MACE-MPA-0 (machine-learned potential) gives BaAg2S2 (No. 164) (under biaxial strain of -1.5% in the (10-10) plane) a ΔE vs. the undeformed cell of 3.093 meV per atom and an average in-plane stress (σxx + σyy)/2 (tensile > 0) of -1.345 GPa. PBE0@PBE predicts that ordered W0.5Mo0.5Te2 (No. 187) (uniaxially strained by +0.8% along [1-100]) has a calculated bandgap of 1.75 eV. SCAN gives L12 PtNi3 (at the lattice parameters of MnNi3) a magnetization M of 0.70 Bohr magnetons per atom. Experimentally, unstrained PtNi3 (Cu3Au type, Pm-3m) has a saturation moment per atom of 0.415 μB (0 K, ordered state). PET-OMAD-S+D3(BJ) (machine-learned potential) gives Y3Ge6N11 (P4bm) (+1.5% biaxial strain in the (001) plane) a ΔE vs. the undeformed cell of 3.154 meV per atom and an average in-plane stress (σxx + σyy)/2 (tensile > 0) of 2.633 GPa. MACE-MPA-0 (machine-learned potential) gives Sr2HfSnO6 (No. 123) (starting from the P4/mmm structure) a ΔHf of -2.93 eV per atom. AM05+SOC predicts that bct Pa has a mean density of states in a window of roughly ±0.2 eV centred on EF of 2.405 states/eV per atom and an average band velocity magnitude at EF of 4.488 10⁵ m/s. PET-OMat-S (machine-learned potential) gives In4PNSb2 (No. 25) (remark: without LO-TO splitting) a highest Γ-point phonon frequency of 334 cm-1. RPBE predicts that an atomically thin sheet of ordered In0.5Ga0.5S0.25Se0.75 (biaxial strain ε∥ = -0.75%) (remark: doubtful) has a VBM depth below vacuum of 5.68 eV. LDA gives GeSi2N4 (Cc) (+1% uniaxial strain along [010]) (remark: doubtful) a directionally averaged hole effective mass (harmonic mean) of 1.324 m₀. rVV10 gives GePb2C2 (No. 160) (P = 3 GPa) a calculated bandgap of 0.00 eV. PBE+U predicts that BaFe2Mn2O8 (R-3) has an average volume per atom of 14.3 Å^3/atom. GGA-PBEsol predicts that ordered CdSe0.25Te0.75 (No. 8) (46% unlike-species pairs, Cm ordering) has an E − E(Cm order, 42% unlike pairs) of -2.284 meV per atom. MACE-MPA-0 (machine-learned potential) predicts that ordered Ge0.5Si0.5O2 (No. 5) has a ΔHf of -2.39 eV per atom. PET-MAD-S 1.6 (machine-learned potential) predicts that TiW (No. 65) has a lowest optical phonon frequency at Γ (imaginary shown as negative) of 140.5 cm-1. GGA-PBEsol gives Cr3Nb3Si2 (R32) a ΔHf of -0.35 eV per atom. GGA-PBEsol gives Pt3PdGeSi3 (No. 6) (under biaxial strain of +1.5% in the (100) plane) a longest Pd–X distance (X = first-shell neighbor) of 3.012 angstrom and a strain perpendicular to the (100) plane of -1.420 %. PET-OMat-S (machine-learned potential) predicts that Mo2IrCo (P3m1) (+1% biaxial strain in the (0001) plane) has an average volume per atom of 14.5 Å^3/atom. LDA predicts that α-SnO (P4/nmm) (-2.25% biaxial strain in the (001) plane) has a lowest optical phonon frequency at Γ (imaginary shown as negative) of 118.6 cm-1. GGA-PBE predicts that AuLuSSe (No. 160) has a mean density of states in a window of roughly ±0.2 eV centred on EF of 0.029 states/eV per atom. r²SCAN+D4 predicts that cristobalite-type BPO4 (No. 82) (uniaxially strained by +0.5% along [100]) (remark: doubtful) has a directionally averaged hole effective mass (harmonic mean) of 3.630 m₀. r²SCAN gives Zr5CN4 (No. 87) a density of 7.091 g/cm³, a unit cell dimension c of 4.605 angstrom and an average Zr-site bond length (6 nearest neighbors) of 2.307 angstrom. AM05 gives ordered Hf0.5Ti0.5N (No. 123) (strained +3.6% in shear between [100] and [001]) a mean density of states in a window of roughly ±0.2 eV centred on EF of 0.388 states/eV per atom, an average band velocity magnitude at EF of 7.668 10⁵ m/s, a ΔE vs. the undeformed cell of 5.973 meV per atom and a stress in shear of 5.089 GPa. GGA-PBEsol gives NiAuRuAl (Pmmm) (at 9 GPa) a cell parameter a of 3.951 angstrom, a b-axis length of 3.188 angstrom, a unit cell dimension c of 4.092 angstrom, a density of 12.36 g/cm³, a nearest-neighbor distance averaged over all atoms of 2.538 angstrom and an average Ni-site bond length (12 nearest neighbors) of 2.659 angstrom. PET-OMat-S (machine-learned potential) gives olivine LiFePO4 an average volume per atom of 10.8 Å^3/atom. In the lab, it shows a volume of 10.39 Å³/atom (293 K, diffraction).